Ge3Sb2O9 [P63/m]; r²SCAN+rVV10; computed electronic band gap 3.61 eV
monoclinic Ga2V3O8 [No. 15]; r²SCAN+U; computed electronic band gap 0.48 eV
ZnSn(BO3)2 [R-3]; r²SCAN; computed electronic band gap 3.90 eV
cubic KY3F10; r²SCAN; computed electronic band gap 7.64 eV
tetragonal FeSb2O6 [No. 136]; r²SCAN+U; computed electronic band gap 0.00 eV
orthorhombic ScNiP [No. 62]; r²SCAN; computed electronic band gap 0.00 eV
triclinic Sr4Ru4O11 [No. 1]; r²SCAN; computed electronic band gap 0.00 eV
Bi4V2O11 [P-1]; r²SCAN; computed electronic band gap 2.47 eV
rhombohedral Bi2TeSe2 [No. 160]; r²SCAN+rVV10; computed electronic band gap 0.63 eV; vs experiment: Bi2TeSe2 (alloy, R-3m): band gap 0.25 eV (ARPES at 10-80 K)
NiHfF6 [R-3]; r²SCAN+U; computed electronic band gap 5.52 eV
Ti2GeC MAX phase [No. 194]; r²SCAN; computed electronic band gap 0.00 eV; vs experiment: band gap 0 eV (a metal, no gap)
tetragonal LiBa4CuO4(CO3)2 [No. 121]; r²SCAN; computed electronic band gap 1.43 eV
Ca4Bi6O13 [Amm2]; r²SCAN; computed electronic band gap 2.27 eV; vs experiment: band gap 2.82 eV (powder, diffuse reflectance)
SrIn2As2 [P63/mmc]; r²SCAN+rVV10; computed electronic band gap 0.10 eV
Ca2MnTaO6 [P21/m]; r²SCAN+U; computed electronic band gap 1.04 eV
inverse spinel NiFe2O4 [No. 74]; r²SCAN+U; computed electronic band gap 1.70 eV